2H-CdI$_2$ was studied in HSEsol, where its calculated lowest direct bandgap equals 3.61 eV, its bandgap calculated with spin–orbit coupling (SOC) equals 2.95 eV and its mass per unit volume equals 5.57 g/cc. In the lab, it shows a band gap of 3.48 eV (an indirect gap, at 77 K, by optical absorption, on a single crystal) and a density of 5.67 g/cm³ (α (C6)). In the lab, CdI2 (P63mc) shows a smallest direct gap of 3.8 eV (at an unstated temperature, by optical reflectivity, on a single crystal).

Within HSE06, MgPdO3 (space group R-3) is found to have a calculated lowest direct bandgap of 3.46 eV.

cubic BaTiO3 (space group Pm-3m) was studied in HSE06, where its calculated lowest direct bandgap equals 3.33 eV, its mass per unit volume equals 6.16 g/cc and its energy above the convex hull of competing phases equals 12 meV atom⁻¹. As measured, it has a band gap of 3.41 eV (thermal gap from high-temperature equilibrium conductivity (above 600 C), conductivity minimum vs PO2) and a density of 6 g/cm³ (cubic perovskite).

Within HSE06, NiK$_2$Rb$_2$H$_4$ (space group I4/mmm) is found to have a calculated lowest direct bandgap of 0.97 eV.